## Al2PAs in No. 115, at 4 GPa
r2SCAN results
volume: 20.7 A^3/atom

## Pb2ZnI6 in P-31m
rVV10 results
volume: 40.2 A^3/atom

## LiCu3 in No. 25
PBEsol results
volume: 11.5 A^3/atom

## CdGa2O4 in P-42m
r2SCAN results
volume: 14.1 A^3/atom

## CsCl-type VRu, -2% biaxial strain in the (111) plane
HISS results
volume: 12.9 A^3/atom
expt.: unstrained VRu (Pm-3m): volume = 13.37 Å³/atom (diffraction)

## Zn2Ni3As in No. 166
LDA results
volume: 12.1 A^3/atom

## MgPd5 in No. 65, +1.2% biaxial strain in the (001) plane
HISS results
volume: 15.2 A^3/atom

## Ba4SSe3 in No. 65, -2.4% biaxial strain in the (100) plane
r²SCAN+SOC results
volume: 34.7 A^3/atom

## InAl3P4 in No. 8
GAM results
volume: 21.7 A^3/atom

## HHgOF in No. 62
r2SCAN results
volume: 13.1 A^3/atom
expt.: HHgOF (P212121): volume = 12.59 Å³/atom (diffraction)

## Cu3Au-type HfIr3
TM results
volume: 15.1 A^3/atom
expt.: volume = 15.23 Å³/atom (diffraction)

## Ag3TiF7 in No. 160
r2SCAN results
volume: 13.2 A^3/atom

## Y3HfZr2P6 in No. 12
r2SCAN results
volume: 20.3 A^3/atom

## LuAgF4 in No. 123
HSE06 results
volume: 14.2 A^3/atom

## HfAu4Si in No. 65
HSE03 results
volume: 17.8 A^3/atom

## NiAs-type AlAs in P63/mmc, +2.4% biaxial strain in the (0001) plane
SCAN results
volume: 18.7 A^3/atom
expt.: unstrained AlAs (F-43m): volume = 22.67 Å³/atom (diffraction)